First-principles data

According to r2SCAN+rVV10, CsSnGeSiP3 (C2/m) has a bulk modulus of 24 GPa.
According to r²SCAN, Ba2YCu3O6 (barium yttrium copper oxide) (P4/mmm) has a bulk modulus of 100 GPa. As measured, YBa2Cu3O6.0 (alloy, P4/mmm) has a bulk modulus of 100 GPa.
At the r²SCAN level, KThPt4 (F-43m) shows a bulk modulus of 158 GPa.
According to r²SCAN, Li2Ba3B12Se3 (P-4m2) has a bulk modulus of 64 GPa.
At the r²SCAN level, BaSrPt2O6 (barium strontium platinum oxide) (P21/m) shows a bulk modulus of 81 GPa.
At the r²SCAN level, Sr2Ga2Se5 (strontium gallium selenide) (Pna21) shows a bulk modulus of 33 GPa.
At the r2SCAN+rVV10 level, antimony(V) fluoride (SbF5) (C2/c) shows a bulk modulus of 22 GPa.
According to r²SCAN, ordered Ni3Ge0.5Si0.5 (P4/mmm) has a bulk modulus of 227 GPa.
According to r²SCAN, intermetallic MnRh2Al4 (R-3m) has a bulk modulus of 151 GPa.
According to r²SCAN, intermetallic Hf2W3Al (P63/mmc) has a bulk modulus of 198 GPa.
According to r²SCAN, copper(I) perrhenate (CuReO4) (Fd-3m) has a bulk modulus of 90 GPa. In experiments on CuReO4 (I41cd), the bulk modulus is 26 GPa (295 K, synchrotron X-ray diffraction in a diamond anvil cell with helium).
At the r2SCAN+rVV10 level, NaY2O2 (sodium yttrium oxide) (I4/mmm) shows a bulk modulus of 28 GPa.
According to r²SCAN, Ca2NiSi3 (calcium nickel silicide) (Fddd) has a bulk modulus of 77 GPa.
At the r2SCAN+rVV10 level, TiHgTeO6 (P312) shows a bulk modulus of 128 GPa.
According to r2SCAN+rVV10, CoZnP2S6 (P21) has a bulk modulus of 37 GPa.
According to r2SCAN+rVV10, Ta2CSeS (P3m1) has a bulk modulus of 79 GPa.